Calculated properties

Formula; Symmetry; System; experimental value; Theory; Remark; Result
LiPAsN; I212121; -; -; PET-OMat-S (machine-learned potential); -; formation energy -0.3 eV/atom
As1 Ca1 Cu1; P-6m2, hexagonal; -; -; AM05; -; "density of states within about 0.2 eV of the Fermi level 0.279 states/eV per atom; mean Fermi velocity 4.191 10⁵ m/s"
half-Heusler TiPtGe; F-43m, cubic; +1.2% shear strain between [001] and [110]; -; HSE; doubtful: the result may have an error that comes from the set-up or the analysis; mean electron effective mass 0.82 m_e
Co1 Pd2 Pt1 Te6; R-3, rhombohedral; at 1.5 GPa; -; HSE12s; -; calculated band gap 0.0 eV
C7H11NO5; P-1, triclinic; +1% uniaxial strain along [010]; unstrained C7H11NO5 (P-1): volume 9.05 Å³/atom (295 K, diffraction); rVV10; -; volume 9 Å³/atom
CaZrPb2O6; F-43m; on the lattice of CaTiPb2O6; -; HSE; -; "mean distance to the nearest neighbour 2.174 Å; mean distance from the Zr site to its 6 nearest neighbours 1.997 Å"
wurtzite zinc telluride; P6_3mc, hexagonal; -0.8% biaxial strain in the (10-10) plane; unstrained ZnTe (F-43m): electron mass 0.12 m_e (weighted average over directions); LDA; -; mean electron effective mass 0.07 m_e
ordered In0.75Ga0.25P0.75Sb0.25; Cm, monoclinic; +3% uniaxial strain along [010], other dimensions held; -; HSE; -; calculated band gap 0.3 eV
yttrium monocarbide; Cmcm, orthorhombic; -; -; LDA; -; "density of states within about 0.2 eV of the Fermi level 0.438 states/eV per atom; mean Fermi velocity 4.799 10⁵ m/s"
B4 Co2 Ti1; Immm, orthorhombic; -; -; PBEsol+SOC; -; density of states within about 0.2 eV of the Fermi level 0.452 states/eV per atom
Ga2PAs; R-3m; -; -; PET-OMat-S+D3(BJ) (machine-learned potential); -; "shear modulus (Hill average) 40.05 GPa; Young's modulus (Hill average) 100.2 GPa; elastic constant C11 123.9 GPa; elastic constant C12 40.07 GPa; elastic constant C13 30.63 GPa; elastic constant C33 153.6 GPa"
Ge1 Rh1 Sc1; P-62m, hexagonal; -1.6% uniaxial strain along [11-20]; -; SevenNet-l3i5 (machine-learned potential); -; volume 17 Å³/atom
Sn6CuTeSe; P-6; -; -; r²SCAN; -; density of states within about 0.2 eV of the Fermi level 0.456 states/eV per atom
P2 Rb2 S1 Sc2; I4/mmm, tetragonal; -; -; PET-MAD-S 1.6 (machine-learned potential); -; "shear modulus (Hill average) 21.47 GPa; Young's modulus (Hill average) 52.75 GPa; elastic constant C11 119.0 GPa; elastic constant C12 20.56 GPa; elastic constant C13 5.28 GPa; elastic constant C33 38.41 GPa"
C4H6N2Se3; P2_1/c, monoclinic; -; -; r2SCAN+D3(BJ); -; volume 13 Å³/atom
Au1 Cs1 Te3 U1; Cmcm, orthorhombic; -; -; PET-OMat-S (machine-learned potential); -; formation energy -0.8 eV/atom
C1 F5 N1 S2; P-1, triclinic; +1% biaxial strain in the (100) plane; unstrained C1 F5 N1 S2 (P-1): volume 15.72 Å³/atom (diffraction); rev-vdW-DF2; -; volume 15 Å³/atom
Ta1 Ti1 W2; Fm-3m, cubic; -; -; PET-MAD-S 1.6 (machine-learned potential); -; bulk modulus 197 GPa
Cu1 O6 S1 Sr2; I4/m, tetragonal; -; -; r²SCAN; -; largest spin moment on one atom 0.619 μB
In2SnSe; Fdd2; -; -; MACE-MPA-0 (machine-learned potential); -; volume 33 Å³/atom
Cs2SeI6; Fm-3m; -; -; r2SCAN+D3(BJ)-ATM; -; calculated smallest direct gap 1.272 eV
GeClBr; C2/m; -; -; DSH; -; calculated band gap 4.0 eV
Al2 B1 Co1 V3; Fd-3m, cubic; -; -; GGA-PBE; -; largest spin moment on one atom 0.000 μB
NaC9H7O7; P-1; -1.5% uniaxial strain along [001]; NaC9H7O7 (P-1): a = 7.053, b = 7.124, c = 10.566 Å (single crystal, 296 K, single-crystal X-ray diffraction, on the paper's own axes); r²SCAN; -; "lattice constant a 7.145 Å; lattice constant c 10.40 Å; density 1.738 g/cm³; mean distance to the nearest neighbour 1.194 Å; shortest distance from O to its first shell of neighbours 0.972 Å"
LaY2Co2B2O3; I4/mmm; -0.5% biaxial strain in the (001) plane; -; r²SCAN; -; volume 13 Å³/atom
TiAl7; Fm-3m; -; -; optB88-vdW; -; formation energy -0.1 eV/atom
Al2IBr; C2/m; -; -; r2SCAN-L; doubtful: it includes the strain energy of another functional's geometry; formation energy -0.6 eV/atom
zinc metagermanate; R-3c, rhombohedral; on the lattice of ZnSnO3; -; r²SCAN; -; mean electron effective mass 0.12 m_e
mercurous iodide; I4/mmm, tetragonal; -3% biaxial strain in the (001) plane, other dimensions held; HgI (I4/mmm): band gap 2.37 eV (at 300 K, by optical absorption, on a single crystal); DD-r2SCANH; -; calculated band gap 2.3 eV
Cd2SSe; C2/m; -; -; SevenNet-0 (machine-learned potential); -; volume 22 Å³/atom
Rb2LaInO4; P2/m; on the lattice of Rb2LaYO4; -; vdW-DF-cx; -; calculated smallest direct gap 1.855 eV
cubic perovskite strontium ferrate(IV); -; -1% biaxial strain in the (111) plane; unstrained SrFeO3 (perovskite, Pm-3m): ordered moment 2.7 μB (for Fe, 77 K, helical spin structure); r²SCAN; -; "density of states within about 0.2 eV of the Fermi level 0.174 states/eV per atom; spin polarisation near the Fermi level 6.75 %; largest spin moment on one atom 3.303 μB; energy relative to the unstrained cell 2.797 meV/atom; mean in-plane stress, positive in tension -3.540 GPa"